formula  space group  case  experiment  method  remark  result
V5RuSi2  P-4m2  -  -  r2SCAN-L  doubtful: it includes the strain energy of another functional's geometry  formation energy per atom -0.55 eV per atom
Bi2O2Te  I4/mmm  -  -  DFT-PBEsol  -  cell volume per atom 19.9 A^3/atom
plutonium ruthenium boride PuRu₃B₂  P6/mmm, no. 191  -  -  MACE-MPA-0 (machine-learned potential)  -  elastic stiffness c44 80.69 GPa; VRH Poisson's ratio 0.322; longitudinal acoustic velocity (polycrystalline average) 5.004 km/s; transverse elastic wave velocity in the polycrystal 2.565 km/s; elastic Debye temperature θD 360.2 K
ordered GeS₁.₅Se₀.₅  Cm, no. 8  -  -  rVV10  -  lowest Γ-point phonon frequency excluding acoustic modes (imaginary reported as negative) 70.49 1/cm
hafnium niobium molybdenum carbide HfNb₂MoC₄  C2/m, no. 12  -1.5% [001] uniaxial strain  -  DFT-PBEsol  -  N(E) within ~0.2 eV of EF 0.410 states/eV per atom; E_strain 3.485 meV/atom; uniaxial stress (tension positive) -6.678 GPa
Fe-Ir-Cu compound Fe₂Ir₄Cu₃  C2/m, no. 12  -  -  PET-OMat-S (machine-learned potential)  -  formation energy per atom 0.05 eV per atom
scandium yttrium aluminum nitride Sc₃Y₂Al₂N₇  R3m, no. 160  -  -  DFT-PBEsol  doubtful: the gap is so narrow that the bands may be crossed or inverted  calculated Eg 0.06 eV
Mg₃BN₃ (magnesium boron nitride)  P4/mmm, no. 123  (001) plane strained biaxially by -2%  -  mBJ  -  median optical excitation energy 9.112 eV
hafnium gallium carbide Hf₃GaC  Pm-3m, no. 221  -  -  DFT (LDA)  -  formation energy per atom -0.53 eV per atom
Cr-Pd-Au compound CrPd₂Au₆  C2/m, no. 12  -  -  DFT-PBEsol  -  magnetic moment per atom 0.43 μB/atom
CdH12TeO9  R3  -  -  DFT-PBEsol  -  bulk modulus B0 39 GPa
Sr₃As₂ (strontium arsenide)  R-3c, no. 167  -  -  TASK  doubtful  hole effective mass (harmonic mean over directions) 1.500 m0
Ba₃Cl₂O₅Tb₂  I4/mmm, no. 139  -  -  SevenNet-l3i5 (machine-learned potential)  -  bulk modulus B0 62 GPa
As₄Hg₂SiSn  I-42m, no. 121  -  -  PET-OMat-S (machine-learned potential)  -  cell volume per atom 27.5 A^3/atom
C6H16I2N2Pd  C2/c  at 1 GPa  -  DFT-r2SCAN  -  calculated Eg 1.89 eV
calcium cobalt oxide Ca₃CoO₆  Fm-3m, no. 225  -  -  PBEsol+SOC  -  largest local magnetic moment (spin contribution) 1.345 μ_B; maximum absolute m_orb over all atomic sites 0.057 μ_B
BaSrYVO6  I-4  on the lattice of BaSrYTaO6  -  DFT-PBEsol  doubtful  hole effective mass (harmonic mean over directions) 2.120 m0
Fe-Co-Rh compound FeCo₂Rh  Pmm2, no. 25  -  -  PET-OMat-S (machine-learned potential)  not the ground state  lowest Γ-point phonon frequency excluding acoustic modes (imaginary reported as negative) 128.9 1/cm
SiS2  P42/nmc  -  SiS2 (Ibam): density 2020 kg/m³ (298 K)  rVV10  -  calculated density 2.403 g/cc; mean distance to the closest neighbouring atom 2.175 Å; lattice parameter a 3.399 Å; cell length c 11.03 Å; avg. NN distance at the Si site (4 neighbors) 2.175 Å
Al₄SSb₄Zn  R3m, no. 160  -  -  DFT-PBEsol  without LO-TO splitting  highest phonon wavenumber at q = 0 (without LO–TO splitting) 429 1/cm
Ir-Fe compound Ir₃Fe  Cmcm, no. 63  (001) plane strained biaxially by -1%  -  DFT-HSE06  -  magnetic moment per atom 0.00 μB/atom
ordered Hf₀.₇₅Ti₀.₂₅S₂  R-3m, no. 166  -  -  rev-vdW-DF2  -  calculated density 5.320 g/cc; mean distance to the closest neighbouring atom 2.488 Å; lattice parameter a 7.133 Å; cell length c 17.85 Å; avg. NN distance at the Ti site (6 neighbors) 2.457 Å
B19 PtV  -  at 2.5 GPa  -  mBEEF  -  N(E) within ~0.2 eV of EF 0.943 states/eV per atom; avg. Fermi velocity vF 3.318 10⁵ m/s
Cd₄Hg₂S₃Se₃  P3m1, no. 156  at 3 GPa  -  SCAN0  -  calculated Eg 1.83 eV
KIrSe2  R-3m  -  -  LDA (VWN)  -  hole effective mass (harmonic mean over directions) 0.828 m0
L12 Ir₃Zr  Pm-3m, no. 221  -  volume 15.29 Å³/atom (diffraction)  OFR2  -  cell volume per atom 15.3 A^3/atom
Ti-Pd compound TiPd₂  I4/mmm, no. 139  -3% [100] uniaxial strain  -  DFT-PBEsol  -  N(E) within ~0.2 eV of EF 0.590 states/eV per atom; avg. Fermi velocity vF 3.610 10⁵ m/s; E_strain -5.585 meV/atom; uniaxial stress (tension positive) 2.220 GPa
AlBAs2  R3m  -  -  RPA@r2SCAN  -  formation energy per atom -0.18 eV per atom
rubidium technetium hydride Rb₃TcH₆  Fm-3m, no. 225  -  -  PET-OMat-S (machine-learned potential)  -  cell volume per atom 18.2 A^3/atom
Al6AsP5  Cm  -1% uniaxial strain along [001]  -  DFT-PBEsol  -  cell volume per atom 20.8 A^3/atom
HgNaPS₄  I-4, no. 82  -  -  DFT-PBEsol  -  cell volume per atom 26.4 A^3/atom
Mo₃Se₆TaTe₂  P-6m2, no. 187  -  -  rev-vdW-DF2  -  cell volume per atom 21.8 A^3/atom